Simulation summary

BaCa₈AsP₅ (space group P1) by PBEsol (remark: doubtful) → electron effective mass 0.72 m₀
CaIn₂S₃O (space group Cm) by PBEsol → mean atomic volume 21 Å3/atom
TaNbPd (space group P4/nmm) by r²SCAN+SOC → density of electronic states g(E) within roughly 0.2 eV on either side of the Fermi level 0.736 states/eV per atom
Y3AuNiCuAl3 (space group P-6) by PBEsol → mean atomic volume 19 Å3/atom
CaNi2P2 (space group I4/mmm) by r2SCAN → formation energy from the elements -0.9 eV atom⁻¹
BaCaZn₂Pb₂ (space group P3̄m1) by PBEsol → mean atomic volume 27 Å3/atom
BeCu2SiS4 (space group I-42m), +3% biaxial strain in the (100) plane by PBEsol → lowest zone-center optical phonon frequency (negative if imaginary) 103.7 cm^-1, average high-frequency dielectric constant 7.537, long-wavelength refractive index n_∞ averaged over polarisation directions 2.745
ScGaN₂ (space group R3̄m), under uniaxial strain of +1% in the [0001] direction by r2SCAN → lattice thermal conductivity (κ_xx + κ_yy + κ_zz)/3 at 300 K 10.59 W m⁻¹ K⁻¹, κ_L (⊥ c, 300 K) 11.36 W m⁻¹ K⁻¹, c-axis lattice thermal conductivity at 300 K 9.041 W m⁻¹ K⁻¹, direction-averaged lattice contribution to the thermal conductivity at 300 K with every element isotopically pure 10.64 W m⁻¹ K⁻¹
KAgTe (space group P4/nmm) by BEEF-vdW → mean atomic volume 32 Å3/atom
TiZnGe (space group P-6m2) by MS2 → mean atomic volume 15 Å3/atom
Ti₃TaNb₂W₃Al₃ (space group Cmm2) by r2SCAN → mean atomic volume 16 Å3/atom
antiperovskite La3InO (space group Pm-3m), at 1 GPa by r²SCAN+SOC → density of electronic states g(E) within roughly 0.2 eV on either side of the Fermi level 0.579 states/eV per atom
Cu₃Zn (space group I4/mmm) by vdW-DF-C09 → mean atomic volume 12 Å3/atom
Sc₄As₃Se (space group Cmmm) by MS0 (remark: doubtful: it includes the strain energy of another functional's geometry) → formation energy from the elements -1.6 eV atom⁻¹
Cu₄As (space group I4/m), under uniaxial strain of +1.2% in the [110] direction by SOGGA11 → mean atomic volume 14 Å3/atom
NbVCN (space group P-6m2) by HSE12s → magnetic moment per atom 0.4 μ_B/atom
B₃P₂Sb (space group P3m1), (0001)-plane biaxial strain: +1% by r2SCAN → E(ε) − E(0) 2.937 meV per atom, avg. in-plane stress (+ = tension) 3.477 GPa
Cd₄BeTe₅ (space group R3m) by PBEsol → mean atomic volume 32 Å3/atom
MoRhPt (space group I4mm) by LDA → mean atomic volume 14 Å3/atom
GaAl₇Sb₈ (space group P3m1) by r2SCAN → lowest zone-center optical phonon frequency (negative if imaginary) 25.72 cm^-1, lattice thermal conductivity (κ_xx + κ_yy + κ_zz)/3 at 300 K 35.98 W m⁻¹ K⁻¹, κ_L (⊥ c, 300 K) 40.32 W m⁻¹ K⁻¹, c-axis lattice thermal conductivity at 300 K 27.29 W m⁻¹ K⁻¹, direction-averaged lattice contribution to the thermal conductivity at 300 K with every element isotopically pure 37.10 W m⁻¹ K⁻¹
InN (space group F4̄3m), +2.4% biaxial strain in (001), no Poisson relaxation by r2SCAN → E(ε) − E(0) 15.12 meV per atom, avg. in-plane stress (+ = tension) 6.442 GPa
Lu₄SnC₂Bi (space group P6̄m2) by PBEsol → density of electronic states g(E) within roughly 0.2 eV on either side of the Fermi level 0.349 states/eV per atom, VRH shear modulus G 61.25 GPa, E_VRH 150.3 GPa, C11 184.3 GPa, C12 49.64 GPa, C13 44.28 GPa
BaCu₂InS₄ (space group I4̄2m) by optB86b-vdW → density of electronic states g(E) within roughly 0.2 eV on either side of the Fermi level 0.420 states/eV per atom
Sc₃As₂S (space group Immm), (100)-plane biaxial strain: -1% by PBEsol → mean atomic volume 19 Å3/atom
Au2AgSn2 (space group P3m1) by PET-OMat-S (machine-learned potential) → bulk elastic modulus 63 GPa
Mg₃Y₃CuSi₂ (space group P6̄2m) by r2SCAN → density of electronic states g(E) within roughly 0.2 eV on either side of the Fermi level 0.256 states/eV per atom
Pd₃Sn (space group Pmmn) by PBEsol → mean atomic volume 16 Å3/atom; vs expt.: Pd3Sn (Pm-3m): volume = 15.71 Å³/atom (diffraction)
Cs₂Mg₃Zr₂S₈ (space group P1̄) by PBEsol → Debye temperature from elastic wave velocities 228.2 K
RbNaI2O6 (space group Pm) by DD-RSH-CAM → calculated bandgap energy 4.5 eV
InAl₄PAs₄ (space group R3m), +1.5% strain along the [0001] axis, no transverse cell relaxation by HISS → calculated bandgap energy 1.7 eV
Y₂CuPt (space group Fm3̄m) by r2SCAN → electron-phonon resistivity at 300 K 19 μΩ·cm
PtAg₃ (space group Pm3̄m), under uniaxial strain of -1% in the [001] direction by r2SCAN → mean atomic volume 17 Å3/atom